ThHfCl$_8$ (space group I$\bar{4}$m2) by r2SCAN+SOC -> formation energy -2.2 eV/atom
Ag5AuIn2 (space group I4/mmm) by optB88-vdW -> volume 19 Å³/atom
InCa$_2$SbO$_6$ (space group C2/m), -0.8% biaxial strain in the (100) plane by PBEsol -> energy relative to the unstrained cell 1.496 meV/atom, mean in-plane stress, positive in tension -2.394 GPa
ordered Rb$_{0.5}$K$_{0.5}$ScS$_2$ (space group P$\bar{6}$m2) by r2SCAN -> hole mass (harmonic mean over directions) 0.609 m_e
half-Heusler PtTiGe, +2% uniaxial strain along [001] by SOGGA11 -> volume 18 Å³/atom
AlScCs$_2$Te$_4$ (space group C2) by r2SCAN -> lowest optical phonon at the zone centre (negative if imaginary) 24.01 cm⁻¹, mean electronic relative permittivity 4.325, long-wavelength refractive index (mean over directions) 2.080
HfLa$_2$MgO$_6$ (space group R3) by MACE-MPA-0 (machine-learned potential) -> volume 13 Å³/atom
beta-cristobalite silica (space group I$\bar{4}$2d), +3% uniaxial strain along [100], other dimensions held by HSE06 -> theoretical smallest direct gap 7.408 eV; vs experimental value: unstrained SiO2 (P42/mnm): optical gap 8.75 eV (single crystal, 290 K, optical absorption threshold)
La$_4$O (space group Pm$\bar{3}$m) by HSE06 -> volume 28 Å³/atom
orthorhombic BaSi2 (space group Pnma), -3% uniaxial strain along [010] by HSE06 -> theoretical smallest direct gap 1.500 eV; vs experimental value: BaSi2 (Pnma): smallest direct gap 1.39 eV (film, 500 nm, 295 K, direct absorption edge from photocurrent spectrum)
ordered Mg$_{0.4}$Hg$_{0.4}$Zn$_{0.2}$S (space group R3m), -1.5% biaxial strain in the (11-20) plane by MACE-MPA-0 (machine-learned potential) -> lowest optical phonon at the zone centre (negative if imaginary) 21.33 cm⁻¹
SnCdGe$_2$O$_6$ (space group R3) by HSE06 (remark: doubtful: it includes the strain energy of another functional's geometry) -> formation energy -1.4 eV/atom
Al3BN2P2 (space group P-4m2), +1.6% biaxial strain in the (001) plane by optB88-vdW -> theoretical smallest direct gap 0.788 eV
tungsten monohydride (space group P6$_3$/mmc), -3% biaxial strain in the (0001) plane by LAK -> density of states within about 0.2 eV of the Fermi level 0.359 states/eV per atom, mean Fermi velocity 5.043 10⁵ m/s, energy relative to the unstrained cell 30.88 meV/atom, mean in-plane stress, positive in tension -18.23 GPa
GaAl$_2$RuMn$_2$ (space group I4mm) by r2SCAN -> density of states within about 0.4 eV of the Fermi level 0.457 states/eV per atom, spin polarisation near the Fermi level -27.66 %, highest zone-centre vibration of the computed cell 382.6 cm⁻¹, largest spin moment on one atom 3.262 μB
Zn$_3$S$_2$Te (space group I$\bar{4}$m2) by PBEsol -> shear modulus (Hill average) 29.46 GPa, Young's modulus (Hill average) 77.19 GPa, elastic constant C11 118.3 GPa, elastic constant C12 32.63 GPa, elastic constant C13 54.88 GPa